Calculated properties

PdNi2In (I-4m2) by GGA-PBEsol => calculated bandgap energy 0.00 eV
CsHBr2 (I4/mcm), +0.75% shear strain between [110] and [001] by HSE => calculated bandgap energy 5.66 eV
Pt2PN3 (#4) by HSE => calculated bandgap energy 1.00 eV
Fe6NiPtN2 (#123), P4/mmm site ordering, fraction of unlike pairs = 33% by HSE => calculated bandgap energy 0.00 eV
KLiZnTe2 (I-4m2) by LDA => calculated bandgap energy 1.40 eV
MgPb3TeSe3 (#1), with the lattice vectors of MgCd3TeSe3 by HSE => calculated bandgap energy 0.41 eV
NiWSe4 (#13) by HISS => calculated bandgap energy 0.00 eV
C6H14S5 (#5), 3 GPa by HLE16 => calculated bandgap energy 4.47 eV
YTiAu6 (#1), P1 site ordering, fraction of unlike pairs = 50% by HSE => calculated bandgap energy 0.00 eV
ZrTiV3Ni (#160), with the lattice vectors of ZrTiV3Ir by HSE03 => calculated bandgap energy 0.00 eV
In3B3N4P2 (P3m1), on the lattice of Ga3B3N4P2 by r2SCAN+rVV10 => calculated bandgap energy 0.00 eV
NaBaCdSb (F-43m) by r2SCANh+SOC => calculated bandgap energy 0.96 eV
Ag2TiS2Te (#36) by MS0 => calculated bandgap energy 0.87 eV
Ba3In2O6 (#139), +0.75% [100] uniaxial strain by mTASK => calculated bandgap energy 2.11 eV [observed: unstrained Ba3In2O6 (tetragonal, I4/mmm): band gap = 2.8 eV (powder)]
ScGa3C3 (#194) by rev-vdW-DF2 => calculated bandgap energy 0.36 eV
AuCdAlTe3 (#8) by r2SCAN50 => calculated bandgap energy 2.99 eV
Hf5W2 (#166) by HSE => calculated bandgap energy 0.00 eV
orthorhombic silicon disulfide (#72), +1% [001] uniaxial strain by r²SCAN => calculated bandgap energy 3.30 eV
C13H11Br2N2Sb (#8), under biaxial strain of +2% in the (001) plane by TASK => calculated bandgap energy 2.51 eV
RbTaCl6 (#166) by LMBJ => calculated bandgap energy 3.81 eV
CCl3F3Si (#12) by HSE06+D3 => calculated bandgap energy 7.86 eV
C15 LaOs2 (Fd-3m) by LDA => calculated bandgap energy 0.00 eV [observed: band gap = 0 eV (C15, a metal, no gap)]
Al2Ti2O7 (#15), +2.25% [001] uniaxial strain by HSE12 => calculated bandgap energy 6.05 eV
Ca2MnBr6 (R-3) by HLE17 => calculated bandgap energy 3.46 eV